Simulation summary

DFT (PBE) predicts that beta-tin Si (uniaxial ε_[110] = +4.5%, ε⊥ = 0) has a density of states within about 0.2 eV of the Fermi level of 0.365 states/eV per atom, a mean Fermi velocity of 12.68 10⁵ m/s, an energy relative to the unstrained cell of 20.64 meV/atom and a uniaxial stress, positive in tension of 8.961 GPa.

DFT (PBEsol) gives H12CrN4Cl2I (C2/m) a mean electron effective mass of 1.87 electron masses.

HSE06@PBE gives a sheet of GeS (+2% biaxial strain in its plane) an electron affinity of 3.04 eV.

DFT (PBE) predicts that SrCaS2 (R-3m) has a mean electron effective mass of 0.43 electron masses.

DFT (PBE) gives SnMgO2 (Pm) a formation energy of -1.82 eV per atom.

PET-OMat-S (machine-learned potential) predicts that PtAuNi2Si2 (P3m1) has a bulk modulus of 138 GPa.

HSE06@PBE gives K2BaSnO4 (C2/m) (+1.2% equibiaxial strain in (100)) a calculated band gap of 3.24 eV.

HSE06@PBE predicts that LaKO2 (P63/mmc) (at 1.5 GPa) has a calculated band gap of 2.58 eV.

MACE-MPA-0 (machine-learned potential) gives SiO2 (I-4) (remark: doubtful) a volume of 16.6 Å³ per atom. In the lab, SiO2 (P3221) shows a volume of 12.55 Å³/atom (diffraction).

DFT (PBE) gives PbSnSSe (Pmm2) (+3.6% shear strain between [100] and [010]) an energy relative to the unstrained cell of 1.863 meV/atom and a shear stress of 0.596 GPa.

DFT (PBE) gives rock-salt NbC (Fm-3m) a bulk modulus of 302 GPa. Experiment gives it a bulk modulus of 296 GPa.

MACE-MPA-0 (machine-learned potential) gives Sr2LaRuO6 (R-3) a formation energy of -2.52 eV per atom.